DD-r2SCANH run on Al3PAs2 (space group P3m1), +1.6% biaxial strain in the (0001) plane finished: computed band gap = 2.25 eV
r2SCAN+D3(BJ) run on BiSeCl (space group Cmc21) finished: highest zone-centre vibration of the computed cell = 215.2 cm⁻¹
r2SCAN run on wurtzite ZnS (space group P63mc), at 4 GPa finished: mean lattice thermal conductivity at 300 K = 44.73 W/(m K), lattice thermal conductivity across the c axis at 300 K = 44.79 W/(m K), lattice thermal conductivity along the c axis at 300 K = 44.61 W/(m K), mean lattice thermal conductivity at 300 K with a single isotope of each element = 52.09 W/(m K); vs experiment: ZnS (F-43m) at ambient pressure: thermal conductivity = 18.6 W/(m K) (polycrystal, 99.99% dense, 300 K, steady-state longitudinal heat flow); ZnS (phase not stated) at ambient pressure: thermal conductivity = 27 W/(m K) (grade ZnS(m)); ZnS (wurtzite, P63mc) at ambient pressure: thermal conductivity = 27 W/(m K) (in the basal plane)
SCAN+rVV10 run on Mg2ScWSO5 (space group P1) (remark: doubtful: it includes the strain energy of another functional's geometry) finished: energy of formation = -2.59 eV/atom
TM run on MgMoCu2 (space group P4/mmm) finished: volume = 13.9 Å³/atom
OFR2 run on W3Ru (space group Fm-3m) finished: density of states within about 0.2 eV of the Fermi level = 1.064 states/eV per atom, mean Fermi velocity = 4.046 10⁵ m/s
HSE06 run on CaRhNiSi2 (space group I-4m2), +2.4% uniaxial strain along [110], other dimensions held finished: computed band gap = 0.00 eV
HSE06 run on Hf2BiN (space group P63/mmc) finished: elastic constant C33 = 257.4 GPa, elastic constant C44 = 93.28 GPa, Poisson's ratio (Hill average) = 0.323, longitudinal speed of sound in a polycrystal = 4.118 km/s, transverse speed of sound in a polycrystal = 2.104 km/s, elastic Debye temperature = 270.4 K
LDA run on Ti3Fe (space group Immm) finished: energy of formation = -0.25 eV/atom
PBEsol run on C (space group Fd-3m), +2.4% uniaxial strain along [111] finished: energy relative to the unstrained cell = 11.19 meV/atom, uniaxial stress, positive in tension = 26.99 GPa
PBEsol on HSE06 bands with spin–orbit coupling run on GaAl2P2As (space group I-4m2), +1.5% biaxial strain in the (001) plane finished: electron mobility at 300 K (mean over directions) = 438.1 cm²/(V s), electron mobility at 300 K (in the strained plane, on average) = 575.1 cm²/(V s), electron mobility at 300 K (normal to the strained plane) = 164.1 cm²/(V s), hole mobility at 300 K (mean over directions) = 260.6 cm²/(V s), hole mobility at 300 K (in the strained plane, on average) = 232.6 cm²/(V s), hole mobility at 300 K (normal to the strained plane) = 316.7 cm²/(V s)
CHGNet 0.3.0 (machine-learned potential) run on AlBAs2 (space group R3m), at 15 GPa finished: lowest optical phonon at the zone centre (negative if imaginary) = -33.12 cm⁻¹